DFT results

Hf1 Se4 Si1 (space group I4₁/amd)
functional: r²SCAN
calculated smallest valence-to-conduction band gap at the same k-point: 1.310 eV

YCuTe2O8 (space group P-1), on the lattice of YCuW2O8
functional: HSE06
remark: doubtful
calculated smallest valence-to-conduction band gap at the same k-point: 1.524 eV

Cd1 Li2 S1 Se2 Si1 Te1 (space group Cm)
functional: HSE06
calculated smallest valence-to-conduction band gap at the same k-point: 2.780 eV

Ge1 Hg2 Te4 (space group I4̄2m)
functional: HLE17
calculated smallest valence-to-conduction band gap at the same k-point: 0.851 eV
experimental value: Ge1 Hg2 Te4 (I-4): band gap = 0.4 eV (polycrystal, Goldsmid-Sharp estimate from the measured Seebeck maximum)

Nowotny–Juza lithium zinc phosphide, at a pressure of 9 GPa
functional: HSE06
calculated smallest valence-to-conduction band gap at the same k-point: 3.168 eV

Hg3Zn3S5Se (space group P3m1), on the lattice of Cd3Zn3S5Se
functional: PBE0
calculated smallest valence-to-conduction band gap at the same k-point: 2.065 eV

Bi1 Ge1 Sb3 Si1 Zn2 (space group P1)
functional: HSE06
calculated smallest valence-to-conduction band gap at the same k-point: 0.446 eV

LiNbRhGa (space group F-43m)
functional: r²SCAN
calculated smallest valence-to-conduction band gap at the same k-point: 1.179 eV

Br1 H1 S1 Tl2 (space group P2₁/m), uniaxially strained by +2% along [100], zero transverse strain
functional: RS-DDH
calculated smallest valence-to-conduction band gap at the same k-point: 2.814 eV

scandium tantalate (space group I4̄m2), uniaxial strain ε = -2.25% along [001]
functional: SCAN
calculated smallest valence-to-conduction band gap at the same k-point: 3.475 eV

Al2 C1 S1 (space group P4̄m2)
functional: M11
calculated smallest valence-to-conduction band gap at the same k-point: 7.166 eV

Sr2CdO3 (space group P-3m1)
functional: DD-RSH-CAM
calculated smallest valence-to-conduction band gap at the same k-point: 4.799 eV

Se3 Te1 W2 (space group P3m1), biaxially strained by +3% in the (0001) plane
functional: GLLB-SC
calculated smallest valence-to-conduction band gap at the same k-point: 0.867 eV

K2ZnGeCl6 (space group R3)
functional: DD-r2SCANH
calculated smallest valence-to-conduction band gap at the same k-point: 6.979 eV

Cs₂KCo₃Se₆ (cesium potassium cobalt selenide) (space group C2/m), +2.4% biaxial strain parallel to (100), zero out-of-plane strain
functional: vdW-DF
calculated smallest valence-to-conduction band gap at the same k-point: 0.632 eV

Cl6 Na1 Rb1 Te1 (space group P312), uniaxial strain ε = -1.2% along [11̄00]
functional: vdW-DF-cx
calculated smallest valence-to-conduction band gap at the same k-point: 3.182 eV